Calculations on rhombohedral Ca6W2N6O [R-3] (at 9 GPa) with hybrid DFT (HSE06) yield a theoretical smallest direct gap of 2.369 eV and a median energy of the optical transitions of 6.325 eV. Calculations on Y3Ga5O12 garnet with hybrid DFT (HSE06) yield a theoretical smallest direct gap of 5.357 eV. Measurements on it find an optical gap of 5.5 eV (295 K, absorption onset). Calculations on AlVO4 [I41/amd] (on the lattice of ScVO4) with N12-SX yield a theoretical smallest direct gap of 4.183 eV and a median energy of the optical transitions of 7.638 eV. Calculations on hexagonal Bi2Si3O9 [P6_3/m] (+2.4% uniaxial strain along [1-100], other dimensions held) with DFT (r2SCAN) yield a theoretical smallest direct gap of 4.249 eV. With LC-ωPBE, we obtain for trigonal LiNiO6I [P312] a theoretical smallest direct gap of 8.546 eV. With evGW0@r2SCAN, we obtain for a 2D sheet of Ge2SeTe (+3% uniaxial strain along a shortest lattice vector, other dimensions held) a theoretical smallest direct gap of 1.370 eV. Calculations on monoclinic LaSc3As4Se4 [Pm] (+2.25% biaxial strain in the (010) plane) with hybrid DFT (HSE06) yield a theoretical smallest direct gap of 1.048 eV, an energy relative to the unstrained cell of 8.491 meV/atom and a mean in-plane stress, positive in tension of 2.854 GPa. With B3PW91, we obtain for monoclinic Sr2GeO2Te2 [C2/m] a theoretical smallest direct gap of 1.860 eV. With HSE06+D3(BJ), we obtain for triclinic C9H5N [P-1] (-1.5% biaxial strain in the (010) plane) a theoretical smallest direct gap of 3.916 eV. Calculations on tetragonal Cu2CdSiSe4 [I-42m] with hybrid DFT (HSE06) yield a theoretical smallest direct gap of 1.533 eV and a median energy of the optical transitions of 5.618 eV. With PBEsol0, we obtain for rhombohedral GaAl6P4As3 [R3m] a theoretical smallest direct gap of 3.195 eV. With HSE06@PBE, we obtain for monoclinic MgZnTe2O8 [P2] a theoretical smallest direct gap of 3.141 eV. With TASK, we obtain for AlO [Imm2] (-3% biaxial strain in the (010) plane) a theoretical smallest direct gap of 2.635 eV. Calculations on monoclinic hafnium tin sulfide (Hf2Sn3S10) [C2/m] (on the lattice of Hf2Sn3Se10) with HSE06+D3(BJ) yield a theoretical smallest direct gap of 1.475 eV. Calculations on MgCdS2 [P3m1] (+1% biaxial strain in the (10-10) plane) with MS1 yield a theoretical smallest direct gap of 2.437 eV. Calculations on trigonal InGaPSb [P3m1] with PBE0-1/3 yield a theoretical smallest direct gap of 1.814 eV. Calculations on K2NaTiOF5 [I4mm] with SCAN yield a theoretical smallest direct gap of 4.618 eV. Calculations on orthorhombic cadmium mercury sulfide (Cd3Hg2S5) [Imm2] with DFT (PBEsol) yield a theoretical smallest direct gap of 0.270 eV. With optB88-vdW, we obtain for rhombohedral HgPbSTe [R3m] a theoretical smallest direct gap of 0.422 eV. Calculations on PbHg2ZnSe4 [R3m] (on the lattice of PbHg2ZnS4) with hybrid DFT (HSE06) yield a theoretical smallest direct gap of 1.331 eV. Calculations on trigonal sodium strontium selenide (Na2SrSe2) [P-3m1] with hybrid DFT (HSE06) yield a theoretical smallest direct gap of 3.324 eV and a hole mass (harmonic mean over directions) of 0.704 m_e. Calculations on cubic calcium telluride (CaTe) [Pm-3m] with MS-B86bl yield a theoretical smallest direct gap of 0.208 eV. With WC, we obtain for tetragonal B2CSe [I-42d] a theoretical smallest direct gap of 0.640 eV. With TPSSh, we obtain for trigonal Pb5ZnSeTe5 [P3m1] a theoretical smallest direct gap of 1.237 eV. With DFT (PBEsol), we obtain for monoclinic CaGe4O9 [C2] (-1% biaxial strain in the (010) plane) a theoretical smallest direct gap of 3.285 eV. Calculations on KZnCoH6 [P312] (on the lattice of RbZnCoH6) with hybrid DFT (HSE06) yield a theoretical smallest direct gap of 3.780 eV. With HSE06+D3, we obtain for orthorhombic IF5 [Cmc2_1] (at 1 GPa) a theoretical smallest direct gap of 6.461 eV. With hybrid DFT (HSE06), we obtain for orthorhombic Ca2CdPSb [Cmc2_1] (+0.5% uniaxial strain along [100]) a theoretical smallest direct gap of 1.415 eV. Calculations on orthorhombic magnesium lanthanum yttrium oxide (MgLaYO4) [Aem2] with hybrid DFT (HSE06) yield a theoretical smallest direct gap of 5.420 eV. With DD-RSH-CAM, we obtain for triclinic AlPTe2Se2 [P1] a theoretical smallest direct gap of 2.030 eV. Calculations on hexagonal ZnTe [P6_3mc] (-0.8% biaxial strain in the (10-10) plane) with DD-r2SCANH yield a theoretical smallest direct gap of 2.429 eV. Experiment gives ZnTe (P63mc) a band gap of 2.3 eV (nanostructure, micro-photoluminescence of single nanowires at room temperature). With MS-B86bl, we obtain for trigonal gallium aluminum antimonide (GaAl2Sb3) [P3m1] (P3m1 order with 33% unlike pairs) a theoretical smallest direct gap of 0.418 eV.